Calculated properties

RbGe3As3 in Pnma, no. 62 by r²SCAN → K_0 15 GPa
LiFe2Rh3O8 in R3m by r2SCAN+U → K_0 167 GPa
TlPaO3 in Pm-3m by r²SCAN → K_0 147 GPa
TmCoSi2 in Cmcm, no. 63 by r²SCAN → K_0 139 GPa
Sc3N2 in R-3m, no. 166 by r²SCAN → K_0 123 GPa
Ca2(CN2)I2 in C2/m, no. 12 by r2SCAN+rVV10 → K_0 22 GPa
Zr21S8 in I4/m, no. 87 by r²SCAN → K_0 126 GPa
Mg3In in P63/mmc by LDA → K_0 45 GPa
Ti15VO24 in P1, no. 1 by r2SCAN+U → K_0 194 GPa
C49 TiSi2 by r²SCAN → K_0 135 GPa; vs measured: TiSi2 (Fddd): bulk modulus 148.9 GPa (single crystal, Hill average of Nakamura's measured elastic constants)
Sc3PtGe3 in C2/m by r²SCAN → K_0 113 GPa
Mg2BeN2 in I4/mmm, no. 139 by r²SCAN → K_0 127 GPa
Cd2SnSiP4 in I-4, no. 82 by r2SCAN+rVV10 → K_0 76 GPa
Ti2Fe3Pt3 in Pmmm, no. 47 by r²SCAN → K_0 195 GPa
Ti2VC3 in P-3m1, no. 164 by r²SCAN → K_0 283 GPa
Ag3(SeO4)F in P-43m, no. 215 by r²SCAN → K_0 71 GPa